Calculations on an ultrathin sheet of CaTlI$_{3}$ in #11 (layer count 3) with HISS+SOC yield an electron affinity of 2.68 eV.
Calculations on the (010) NiSn$_{2}$ surface in #62 (6.0 Å thick film) with r²SCAN yield an average nearest-neighbour interatomic distance of 2.534 angstrom, a film thickness measured between the outermost atomic centers of 5.184 angstrom and a separation of the closest pair of atoms of 2.502 angstrom.
With HSE06, we obtain for a Si dopant on a N site (site 6 of 8) in ZnN$_{6}$ in #5 (1-in-48 replacement) a unit-cell edge length a of 11.14 angstrom, a b-axis lattice constant of 5.823 angstrom, a cell parameter along the c axis of 7.422 angstrom, a mean nearest-neighbor distance d$_{NN}$ of the dopant site of 1.599 angstrom and a relative variation of the volume per atom of 2.204 %.
With r²SCAN, we obtain for a neutral vacancy on the Ta sublattice (3-fold site) in TaNbC$_{2}$ in #157 (periodic cell with 36 atoms) an average DOS within approximately ±0.4 eV of the Fermi level of 0.391 states/eV per atom.
With r2SCAN+rVV10, we obtain for the neutral O interstitial in CaIrCoSi$_{2}$ in #119 (periodic cell with 25 atoms) an average DOS within approximately ±0.4 eV of the Fermi level of 0.348 states/eV per atom.
Calculations on a neutral Cu-on-Hf antisite in HfCuZn in P-6m2 (36-atom cell, from the pure elements) with HSE06 (remark: doubtful: it includes the strain energy of another functional's geometry) yield an energy of formation of 0.78 eV.
With LDA, we obtain for a Ga dopant on a C site in CSiO$_{4}$ in #4 (1-in-4 replacement) a total spin moment per cell of 1 Bohr magnetons and a maximum site-projected spin moment of 0.287 Bohr magnetons.
With PBEsol, we obtain for Ba$_{2}$CaUO$_{6}$ in #14 a unit-cell edge length a of 6.119 angstrom, a b-axis lattice constant of 6.094 angstrom and a cell parameter along the c axis of 10.54 angstrom. As measured, it has a = 6.162, b = 6.118 Å (powder, 298 K, synchrotron X-ray and neutron Rietveld refinement in P21/n, on the paper's own axes).
With SevenNet-0 (machine-learned potential), we obtain for an Al dopant on a Sn site in NiCuSn$_{2}$ in #164 (1-in-18 replacement) a substitutional energy of -0.17 eV.
With r2SCAN+rVV10, we obtain for an Ag dopant on a Pt site in Mo$_{5}$RuPtAl in #25 (1-in-4 replacement) a substitutional energy of 2.17 eV.
Calculations on the (11$\bar{2}$0) YPdAs surface in #186 (6.4 Å thick film) with TASK yield a valence band maximum below the vacuum level of 3.79 eV.
Calculations on the (11$\bar{2}$0) KGeVCl$_{6}$ surface in #149 (6.5 Å thick film) with PBEsol (remark: doubtful: the result may have an error that comes from the set-up or the analysis) yield a maximum site-projected spin moment of 1.672 Bohr magnetons.
Calculations on the (100) Cd$_{5}$SSe$_{4}$ surface in #119 (4.3 Å thick film) with HSE06 yield a calculated bandgap energy of 2.76 eV.
Calculations on SrIn$_{5}$ in #191 with PBEsol yield an average DOS within approximately ±0.2 eV of the Fermi level of 0.485 states/eV per atom.
Calculations on the neutral H interstitial in InGaN$_{2}$ in #7 (supercell size: 32 atoms, reference: pure elements) with MS0 (remark: doubtful: it includes the strain energy of another functional's geometry) yield an energy of formation of 1.49 eV.
With rVV10, we obtain for an ultrathin sheet of Pt$_{4}$S$_{2}$Se$_{3}$Te$_{3}$ (remark: doubtful) a valence band maximum below the vacuum level of 4.43 eV.
Calculations on Zr$_{6}$ZnBiSb in #174 with WC (remark: doubtful: it includes the strain energy of another functional's geometry) yield an alloy formation enthalpy from the P$\bar{6}$2m parent compounds Zr$_{6}$ZnSb$_{2}$ and Zr$_{6}$ZnBi$_{2}$ of 0.033 meV atom⁻¹.
With r²SCAN, we obtain for Mg$_{2}$NiIn$_{8}$ in #123 a unit-cell edge length a of 4.528 angstrom and a cell parameter along the c axis of 12.23 angstrom.
Calculations on a Ni dopant on an Al site in TaCo$_{2}$Al in #225 (1-in-8 replacement) with PBEsol yield an average DOS within approximately ±0.4 eV of the Fermi level of 0.609 states/eV per atom, a spin polarization near the Fermi level of 13.39 %, a total spin moment per cell of 12.55 Bohr magnetons and a maximum site-projected spin moment of 0.879 Bohr magnetons.
Calculations on Mn substituting for Co (site 1 of 2) in Co3NiSi8 in P4/mmm (1 in 12) with HSE06 yield an average DOS within approximately ±0.4 eV of the Fermi level of 0.261 states/eV per atom.
With optB88-vdW, we obtain for Hf$_{2}$S$_{3}$Se in #6 a calculated E$_{g}$ (direct) of 1.048 eV.
Calculations on a neutral Y-on-Ca antisite (next to 10 Ca and 2 Y) in Ca$_{8}$Y in #139 (27-site supercell, μ_Ca at the Ca-rich limit) with HSE06 (remark: doubtful: it includes the strain energy of another functional's geometry) yield an energy of formation of -0.19 eV.
With r²SCAN, we obtain for a neutral vacancy on the P sublattice (site 2 of 2) in KP$_{2}$BiS$_{6}$ in #4 (supercell size: 40 atoms, reference: pure elements) an energy of formation of 2.46 eV.
With HSE06, we obtain for a neutral P-on-Ga antisite (site 4 of 4) in Ga$_{4}$AlP$_{2}$As$_{3}$ in #44 (periodic cell with 50 atoms) an average outward movement of the atoms coordinating the defect site of 0.023 angstrom and a displacement d$_{max}$ of the most displaced host atom of 0.160 angstrom.